Calculated properties

P-3m1 CaI2(0001) on R-3m Bi2Te3(0001) by r²SCAN+rVV10 => W_sep 0.212 J/m2, shortest distance across the interface 4.20 Å, interface dipole -0.120 eV
Ba4Sb2O (101)/rhombohedral Al2O3 (01-12) interface, lattice match 2 by r²SCAN+rVV10 with HSE06 band edges => E_v(Ba4Sb2O) - E_v(Al2O3) 4.66 eV, E_c(Ba4Sb2O) - E_c(Al2O3) -2.58 eV
BeGeN2 (space group Pna21) by HSE06 hybrid DFT => computed bandgap energy 5.0 eV [experimental value: BeGeN2 (Pmc21): band gap = 4.9 eV (powder, diffuse reflectance)]
P-4m2 AlInAs2(001) [zincblende (100)] on Fm-3m PbS(100) by r²SCAN+rVV10 => W_sep 0.763 J/m2, shortest distance across the interface 2.77 Å, interface dipole 0.480 eV
Mg2ZrN2 (space group P-3m1) by vdW-DF-cx => E_f -1.2 eV per atom
YOF (01-12)/tetragonal PbTiO3 (100) by r²SCAN+rVV10 => W_sep 1.36 J/m2, shortest distance across the interface 1.83 Å, interface dipole -0.250 eV
Hf4Zr2O11 (space group P-1) by r2SCAN meta-GGA => atomic volume 12 Å3/atom
Ca4Au3Pb (space group P4/mmm) by DFT (PBEsol) => magnetic moment per atom 0.0 μB/atom
Rh (111)–La2O3 (0001) interface by r²SCAN+rVV10 (remark: this method failed a lab check: a work of adhesion's change between two substrates) => W_sep 1.36 J/m2, adhesion energy W_ad (capped at twice the metal's surface energy) 1.36 J/m2, wetting angle 119 °
MgS (100)/Si (100) interface by r²SCAN+rVV10 with HSE06 band edges => E_v(MgS) - E_v(Si) -2.30 eV, E_c(MgS) - E_c(Si) 0.422 eV
Pnma Ni2Si(001) on R3m ZrCl2(0001) by r²SCAN+rVV10 with HSE06 band edges (remark: this method failed a lab check: a barrier's change between two metals on one substrate) => n-type Schottky barrier 1.00 eV, p-type Schottky barrier 0.366 eV
TiNiSn (110)/BAs (110) interface by r²SCAN+rVV10 with HSE06 band edges => E_v(TiNiSn) - E_v(BAs) -0.205 eV, E_c(TiNiSn) - E_c(BAs) -1.36 eV
Ca4Bi2O (001)/K2PtCl6 (100) interface by r²SCAN+rVV10 with HSE06 band edges => E_v(Ca4Bi2O) - E_v(K2PtCl6) 2.97 eV, E_c(Ca4Bi2O) - E_c(K2PtCl6) 0.965 eV
Nb2Se (001)/MgMoO4 (110) by r²SCAN+rVV10 with HSE06 band edges (remark: this method failed a lab check: a barrier's change between two metals on one substrate) => n-type Schottky barrier 0.567 eV, p-type Schottky barrier 4.55 eV
Fm-3m Cu(111) on P63/mmc PtSn(10-11) by r²SCAN+rVV10 => W_sep 2.53 J/m2, shortest distance across the interface 2.37 Å, ΔΦ (Cu relative to PtSn) 0.0347 eV
monoclinic MoTe2 (001)/MgI2 (0001) by r²SCAN+rVV10 (remark: this method failed a lab check: work of separation) => W_sep 0.219 J/m2